Calculated properties

vdW-DF2 predicts that orthorhombic WMo2 intermetallic [Fmmm] (on the lattice of NbMo2) (remark: without LO-TO splitting) has a highest-frequency Γ mode without LO–TO splitting of 203 cm⁻¹. hybrid DFT (HSE06) predicts that rhombohedral La2CoNiO6 (lanthanum cobalt nickel oxide) [R-3] (remark: without LO-TO splitting) has a highest-frequency Γ mode without LO–TO splitting of 629 cm⁻¹. hybrid DFT (HSE06) gives hexagonal LaAlSi (lanthanum aluminum silicide) [P-6m2] (on the lattice of LaAlGe) (remark: without LO-TO splitting) a highest-frequency Γ mode without LO–TO splitting of 401 cm⁻¹. As measured, unstrained LaAlSi (body-centered tetragonal, LaPtGe-type, I41md) has a highest zone-centre phonon of 422 cm⁻¹ (single crystal, 300 K, polarized Raman spectroscopy). DFT-PBEsol predicts that monoclinic AgGaSO5 [C2/c] (remark: without LO-TO splitting) has a highest-frequency Γ mode without LO–TO splitting of 1068 cm⁻¹. DFT-PBEsol gives rhombohedral K5H4F [R-3m] (+3.6% shear strain between [0001] and [11-20]) (remark: without LO-TO splitting) a highest-frequency Γ mode without LO–TO splitting of 792 cm⁻¹. rVV10 predicts that trigonal Sn2PtSSe5 [P3m1] (at 2 GPa) (remark: without LO-TO splitting) has a highest-frequency Γ mode without LO–TO splitting of 281 cm⁻¹. HISS+SOC gives Ca2NH [P-3m1] (remark: without LO-TO splitting) a highest-frequency Γ mode without LO–TO splitting of 804 cm⁻¹. PET-OMAD-S (machine-learned potential) gives tetragonal CuAuSn intermetallic [I4/mmm] (+0.5% biaxial strain in the (001) plane) (remark: without LO-TO splitting) a highest-frequency Γ mode without LO–TO splitting of 179 cm⁻¹. DFT-PBEsol gives rhombohedral In4GaAsSb4 [R3m] (at 3 GPa) (remark: without LO-TO splitting) a highest-frequency Γ mode without LO–TO splitting of 221 cm⁻¹. PET-OMat-S (machine-learned potential) gives orthorhombic Hf2TiCoV4Ge4 [Amm2] (at 15 GPa) (remark: without LO-TO splitting) a highest-frequency Γ mode without LO–TO splitting of 367 cm⁻¹. vdW-DF3-opt2 gives trigonal HfSn2Se6 (hafnium tin selenide) [P-3m1] (remark: without LO-TO splitting) a highest-frequency Γ mode without LO–TO splitting of 252 cm⁻¹. PET-OMAD-S+D3(BJ) (machine-learned potential) gives tetragonal NOClF4 [I4cm] (at 1.5 GPa) (remark: without LO-TO splitting) a highest-frequency Γ mode without LO–TO splitting of 2223 cm⁻¹. DFT (r2SCAN) predicts that orthorhombic KSnH (potassium tin hydride) [Ama2] (-3% biaxial strain in the (001) plane) (remark: without LO-TO splitting) has a highest-frequency Γ mode without LO–TO splitting of 1552 cm⁻¹. DFT-PBEsol gives tetragonal Rb2CdF4 (rubidium cadmium fluoride) [I4/mmm] (+0.8% biaxial strain in the (001) plane) (remark: without LO-TO splitting) a highest-frequency Γ mode without LO–TO splitting of 388 cm⁻¹. DFT-PBEsol predicts that tetragonal Hg2GeTe4 [I-4] (+1.12% shear strain between [001] and [100]) (remark: without LO-TO splitting) has a highest-frequency Γ mode without LO–TO splitting of 226 cm⁻¹. SOGGA gives cubic CuAt [F-43m] (remark: without LO-TO splitting) a highest-frequency Γ mode without LO–TO splitting of 133 cm⁻¹. r2SCAN+D4 predicts that tetragonal Bi3O4Cl [P4/mmm] (on the lattice of Bi3O4Br) (remark: without LO-TO splitting) has a highest-frequency Γ mode without LO–TO splitting of 504 cm⁻¹. PET-MAD-S 1.6 (machine-learned potential) gives HfZrTa2Ge2 [I4mm] (remark: without LO-TO splitting) a highest-frequency Γ mode without LO–TO splitting of 229 cm⁻¹. DFT (LDA) gives AlSiCN [P3m1] (+2.4% biaxial strain in the (0001) plane) (remark: without LO-TO splitting) a highest-frequency Γ mode without LO–TO splitting of 766 cm⁻¹. DFT-PBEsol predicts that GeTi3O8 [P2/m] (remark: without LO-TO splitting) has a highest-frequency Γ mode without LO–TO splitting of 799 cm⁻¹. DFT-PBEsol gives tetragonal La4Pd2Zn2BC [I4/mmm] (+1.2% uniaxial strain along [100]) (remark: without LO-TO splitting) a highest-frequency Γ mode without LO–TO splitting of 806 cm⁻¹. DFT-PBEsol gives orthorhombic Ga2BN2P [Imm2] (+1% uniaxial strain along [001]) (remark: without LO-TO splitting) a highest-frequency Γ mode without LO–TO splitting of 817 cm⁻¹. MACE-MPA-0 (machine-learned potential) predicts that rhombohedral V3GaO6 (vanadium gallium oxide) [R3] (remark: without LO-TO splitting) has a highest-frequency Γ mode without LO–TO splitting of 696 cm⁻¹. DFT (r2SCAN) predicts that rhombohedral InGa2B2As5 [R3m] (at 1.5 GPa) (remark: without LO-TO splitting) has a highest-frequency Γ mode without LO–TO splitting of 632 cm⁻¹.